Simulation summary

| Formula | Symmetry | Method | Result | expt. |
|---|---|---|---|---|
| NbVB | Cmcm | r2SCAN | density 7.01 g/cm³; energy above competing phases 111 meV/atom; cohesive energy 6.31 eV/atom; states at Fermi level 0.64 per eV per atom | - |
| ScRu6P4 | P-6m2 | r2SCAN | formation energy -0.8 eV/atom | - |
| Ca2LuCu4 | R-3m | r2SCAN | formation energy -0.2 eV/atom | - |
| Ca3B2O4F4 | C2 | r2SCAN, static, by perturbation theory | powder's static d 0.47 pm/V; largest static d for like polarisations 0.88 pm/V | - |
| Mn6RhGa | P4/mmm | r2SCAN | volume 14 Å³/atom | - |
| BaSrTa2O6 | Fm-3m | r2SCAN | calculated band gap 0.0 eV | - |
| PdH | Fm-3m | r2SCAN | volume 9 Å³/atom | volume = 8.52 Å³/atom (diffraction) |
| Ag2TeCl6 | P-31m | an optimally tuned hybrid (PBE-based) | tuned share of exact exchange at short range 34.8 %; spread of the Wannier function that it's tuned on 1.65 Å² | - |
| MgCrV2O6 | R3 | r2SCAN | cohesive energy 5.82 eV/atom | - |
| Hg3MoO6 | P-1 | r2SCAN+rVV10 | shear modulus 19 GPa; Young's modulus 49 GPa | - |
| RuB3 | P-6m2 | PBEsol with the coupling to phonons | Sommerfeld coefficient γ 7.84 mJ/(mol K²) | - |
| SnO | Pbcm | PBE | formation energy -1.2 eV/atom | SnO (P4/nmm): formation enthalpy = -285.8 kJ/mol (298 K, Barin thermochemical tables) |
| FeRhIr | P4mm | r2SCAN | formation energy -0.1 eV/atom | - |
| tetragonal perovskite BaTiO3 | - | r2SCAN+rVV10 | volume 13 Å³/atom | volume = 12.85 Å³/atom (diffraction) |
| Pb2GaTaO6 | R3 | PBE | volume 13 Å³/atom | - |
| Mg6BiSb3 | P3m1 | HSE06 | calculated least direct gap 1.39 eV | Mg3Sb1.5Bi0.5 (alloy, trigonal La2O3-type, P-3m1): band gap = 0.28 eV (300 K, FTIR spectroscopy with Kramers-Kronig analysis) |